Simulation summary

At the PBEsol+D3(BJ) level, Rb$_{2}$BiSbO$_{4}$ (No. 5) (-1.5% [100] uniaxial strain) shows a computed VBM–CBM gap of 2.01 eV.
According to DFT-PBEsol, YOF (P4/nmm) has a computed VBM–CBM gap of 2.57 eV. Experiment gives YOF (R-3m) a band gap of 7.2 eV (powder).
According to WC, PdRh$_{2}$Pt (No. 119) has a computed VBM–CBM gap of 0.00 eV.
According to HSE03, RhPt2Zn (I-4m2) has a computed VBM–CBM gap of 0.00 eV.
According to DFT (r2SCAN), Sr$_{2}$PbO$_{4}$ (No. 11) has a computed VBM–CBM gap of 2.01 eV. Measurements on Sr2PbO4 (orthorhombic Pbam) find a band gap of 1.75 eV (powder, 300 K, UV-Vis diffuse reflectance).
According to DFT-PBEsol, Cs$_{2}$CaMgAs$_{2}$ (No. 115) has a computed VBM–CBM gap of 1.27 eV.
According to LC-ωPBE, MgZn$_{4}$S$_{4}$Se (No. 160) (+3% equibiaxial strain in (0001), other strain components zero) has a computed VBM–CBM gap of 7.39 eV.
According to PBEsol+U, Co$_{2}$SbAsO$_{2}$ (No. 4) has a computed VBM–CBM gap of 0.96 eV.
According to mBEEF, ScPtPd2 (P4/mmm) (at 5 GPa) has a computed VBM–CBM gap of 0.00 eV.
According to RS-DDH, SrLi$_{2}$GeS$_{2}$Se$_{2}$ (No. 5) (biaxial ε$_{∥}$ = +1%, (001) plane) has a computed VBM–CBM gap of 3.02 eV.
At the DSH level, rock-salt PbTe (Fm-3m) (+0.75% uniaxial strain along [110]) shows a computed VBM–CBM gap of 0.94 eV. When unstrained PbTe (rock salt, Fm-3m) is measured, the band gap is 0.31 eV (300 K).
According to DFT-PBEsol, ZrIrAs (No. 216) (same cell size and shape as TiIrAs) has a computed VBM–CBM gap of 1.30 eV.